Computed values

With DFT-PBEsol, we obtain for Ti₂CN₄ (P3̄m1) a calculated bandgap energy of 0.9 eV.

With AM05, we obtain for TaW5 (Cmmm) (-3.6% uniaxial strain along [001], other dimensions held) a near-Fermi-level density of states (DOS, window half-width ≈ 0.2 eV) of 0.361 states/eV per atom.

Calculations on SC16 aluminum arsenide with DFT-HSE06 yield a calculated bandgap energy of 1.0 eV. When AlAs (F-43m) is measured, the band gap is 2.16 eV (298 K).

Calculations on Mo₄CuPt₃ (Amm2) with DFT-PBEsol yield a frequency of the lowest Γ-point optical mode (negative values denote imaginary frequencies) of 97.33 cm⁻¹, an electron-phonon coupling parameter of 0.405 and an electron mean free path (EMFP) at 300 K of 4.869 nm.

Calculations on chalcopyrite zinc germanium arsenide (+2.4% biaxial strain in the (110) plane) with DFT (LDA) yield a V/N of 22 Å³ per atom. Experiment gives unstrained ZnGeAs2 (I-42d) a volume of 22.40 Å³/atom (diffraction).

Calculations on Mo₃Cr (Immm) (+1% biaxial strain in the (001) plane) with DFT-r2SCAN (remark: without LO-TO splitting) yield a highest Γ-point phonon frequency of 287 cm⁻¹.

Calculations on LiCuGa₂Se₄ (I4̄2m) with DFT-PBEsol (remark: without LO-TO splitting) yield a highest Γ-point phonon frequency of 386 cm⁻¹.

With HSE12, we obtain for LaCo₂Ge₂ (I4/mmm) a frequency of the lowest Γ-point optical mode (negative values denote imaginary frequencies) of 137.9 cm⁻¹.